First-principles data

crystal	symmetry	case	functional	result	lab value
Mg2MnN2	I4/mmm, No. 139	-	r2SCAN+rVV10	D_calc 3.73 g cm⁻³; energy relative to competing phases 163 meV/atom; cohesive energy per atom 4.04 eV/atom	-
DyPtIn	P-62m	-	DFT (r2SCAN)	formation energy per atom -1.15 eV/atom	-
Ru2Pt	R-3m, No. 166	-	DFT (r2SCAN)	atomic volume 14.1 A^3/atom	-
AlTi4Ge2AsO16	Cmmm, No. 65	-	r2SCAN+rVV10	formation energy per atom -2.71 eV/atom	-
NaZr6Co2Ni2As7	P-6m2, No. 187	-	DFT (r2SCAN)	net magnetic moment μ 0.00 μB/atom	-
Ca12RhCu11As12	P-62m	(10-12) surface	DFT (r2SCAN)	surface energy per unit area 1.06 J/m²	-
SrCaLaCu2ZnSi3	Ama2	temperature: 1200	PET-MAD	spread in axial thermal expansivity (largest minus smallest) from 300 to 1200 K, by molecular dynamics with a foundation-model potential 1.6 ppm/°C	-
NaIr2Si2	I4/mmm, No. 139	-	DFT (r2SCAN)	D_calc 9.48 g cm⁻³; energy relative to competing phases -46 meV/atom; cohesive energy per atom 5.60 eV/atom; electronic DOS g(E_F) 0.45 per eV per atom	-
ZnTa4S8(0001) slab	P63/mmc, No. 194	sites: 1	RPA, on RPBE's structures	E_ads(H) from the RPA -0.79 eV	-
MgHfO3 (magnesium hafnate)	R3c, No. 161	-	hybrid DFT (HSE06)	calculated band gap 6.92 eV	-
pyrite-type stannic oxide	-	-	DD-RSH-CAM with spin-orbit coupling	calculated DD-RSH-CAM minimum direct gap minus fundamental gap 0.12 eV	-
half-Heusler ScPdSb	F-43m	-	DFT (r2SCAN)	atomic volume 21.3 A^3/atom	-
ScRhZrRuTe2	R3m, No. 160	-	DFT (PBEsol)	D_calc 8.15 g cm⁻³; energy relative to competing phases 9 meV/atom	-
Pt2Ga	Fm-3m, No. 225	-	DFT (r2SCAN)	atomic volume 16.4 A^3/atom	Pt2Ga (Pmma): volume 14.67 Å³/atom (diffraction)
BiOF	Pbcm	-	r2SCAN+D4	D_calc 9.30 g cm⁻³; energy relative to competing phases -29 meV/atom	BiOF (zavaritskite, P4/nmm): density 9.21 g/cm³ (from X-ray cell)
Zr6CuAu2	P-62m	-	DFT (r2SCAN)	bulk modulus 121 GPa	-
ScNi4Si	Cmmm	(010) surface, no spin	DFT (r2SCAN)	surface energy per unit area 2.14 J/m²	-
Zr2Fe3Ni	Pmma, No. 51	-	DFT (r2SCAN)	rigidity modulus 75 GPa; Young's modulus 191 GPa	-
Ta2SiO7	C2/c	interstitial H	the study of a defect in DD-RSH-CAM (with r2SCAN's lattice and size correction)	DD-RSH-CAM donor transition level below the conduction band minimum 1.13 eV; acceptor charge transition level (CTL) of the defect above E_V in DD-RSH-CAM 5.47 eV; min(E_T − E_V, E_C − E_T) for the deepest defect level in DD-RSH-CAM 1.13 eV; DD-RSH-CAM formation energy of H_i⁺ at the VBM referenced to H2 gas -3.74 eV	-
bixbyite aluminum oxide	-	-	hybrid DFT (HSE06)	calculated minimum direct energy gap 7.35 eV	Al2O3 (α, R-3c): band gap 8.8 eV (direct)
MgBeHfS4	Pnma, No. 62	-	DFT (r2SCAN)	formation energy per atom -1.53 eV/atom	-
Na3Sr2GaAs2Te2	Ibam, No. 72	-	hybrid DFT (HSE06)	calculated minimum direct energy gap 1.88 eV; calculated SOC-corrected band gap 1.69 eV	-
Ta2NiPt3	Pmm2, No. 25	-	DFT (r2SCAN)	formation energy per atom -0.68 eV/atom	-
CuHf4S8	F-43m, No. 216	-	DFT (r2SCAN)	formation energy per atom -1.65 eV/atom	-
La4IrCu2Si3HBr	P3m1, No. 156	-	DFT (r2SCAN)	net magnetic moment μ 0.00 μB/atom	-
Ba2AlNbO6 (barium aluminum niobate)	P63mc, No. 186	-	DFT (r2SCAN)	formation energy per atom -3.22 eV/atom	-
NaMg2Ti2Nb6N11	R-3m, No. 166	-	DFT (r2SCAN)	net magnetic moment μ 0.00 μB/atom	-
Re3Al2B(110) slab	P4132, No. 213	-	DFT (r2SCAN)	surface energy per unit area 1.87 J/m²	-
Bi12NiGa11O48	Cmmm, No. 65	-	hybrid DFT (HSE06)	largest atomic magnetic moment 0.96 Bohr magnetons; magnetization 0.01 T	-
MgZn3(NH2)4F4	P1, No. 1	-	hybrid DFT (HSE06)	net magnetic moment μ 0.00 μB/atom	-
Ba24Sb7H(BO3)8	Cm	-	HSEsol	atomic volume 23.8 A^3/atom	-
CsNb5O13	C2/m	-	DFT (r2SCAN)	net magnetic moment μ 0.00 μB/atom	-